First-principles data

Task: estimate the HSE06 result for LaNi3Cu2 (P6/mmm) ((0001) biaxial strain, ε = +1.2%).
Answer: volume 14.9 Å³/atom

Task: estimate the PBEsol result for V3Ni2 (I4/mmm) (+1% uniaxial strain along [001]).
Answer: volume 11.8 Å³/atom

Q: What does HSE06 give for Cu2CdSiS4 (I-42m)?
A: The volume is 19.4 Å³/atom.
Measurements on Cu2CdSiS4 (Pmn21) find a volume of 19.24 Å³/atom (diffraction).

Q: What does HSE06+D3(BJ) give for ordered CaOBr0.5Cl0.5 (C2/m)?
A: The volume is 19.8 Å³/atom.

Q: What does Stillinger-Weber (force field) give for HgZn2S2Te (P3m1)?
A: The volume is 24.5 Å³/atom.

Q: What does optB88-vdW give for ScAu5 (P-62m)?
A: The volume is 18.5 Å³/atom.

Task: estimate the PBEsol+D3(BJ) result for rock-salt BaSe (Fm-3m).
Answer: volume 34.2 Å³/atom
Measurements on it find a volume of 35.94 Å³/atom (diffraction).

Q: What does PET-OMAD-S (machine-learned potential) give for MgHgO2 (R-3m)?
A: The volume is 13.3 Å³/atom.

Q: What does vdW-DF3-opt1 give for wurtz-stannite MgCu2SiSe4?
A: The volume is 21.8 Å³/atom.
In experiments on it, the volume is 21.98 Å³/atom (293 K, diffraction).

Task: estimate the AM05 result for ZrTi2GeO8 (I-4).
Answer: volume 10.0 Å³/atom

Task: estimate the LDA result for SrPdF6 (Fm-3m).
Answer: volume 18.9 Å³/atom

Task: estimate the r2SCAN result for ordered Sc0.5Al0.5N (P3m1) (uniaxial strain ∥ [11-20]: -1.5%).
Answer: volume 12.3 Å³/atom

Task: estimate the r2SCAN result for ramsdellite TiO2 (Pnma) (at 5 GPa).
Answer: volume 10.7 Å³/atom
When TiO2 (Pnma) at ambient pressure is measured, the volume is 11.43 Å³/atom (diffraction).

Q: What does PET-OMat-S (machine-learned potential) give for SrRu2GeAs (I4mm)?
A: The volume is 19.7 Å³/atom.

Task: estimate the PET-OMat-S+D3(BJ) (machine-learned potential) result for Mg2Zn3CdS2Se4 (P1).
Answer: volume 23.5 Å³/atom

Q: What does PBEsol give for MgGaAlO4 (Imma)?
A: The volume is 10.0 Å³/atom.